Calculated properties

## ordered W<sub>0.75</sub>Mo<sub>0.25</sub>O<sub>3</sub> (I4mm), under uniaxial strain of -0.8% in the [110] direction
PBEsol results
mean atomic volume: 13.9 Å3/atom

## Bi (P4/nmm), under an applied pressure of 3 GPa
LDA results
remark: without LO-TO splitting
highest phonon wavenumber at q = 0 (without LO–TO splitting): 73 1/cm
measured: Bi (rhombohedral, R-3m) at ambient pressure: highest zone-centre phonon 100 cm⁻¹ (inelastic neutron scattering)

## Heusler MnCo2Si (Fm-3m)
PBEsol results
E<sub>f</sub>: -0.49 eV per atom
measured: formation enthalpy -169.6 kJ/mol, or -0.4394 eV/atom (powder, 298 K, high-temperature direct synthesis calorimetry)

## TaSbO5 (I4mm)
PBE results
electron effective mass: 0.84 m_0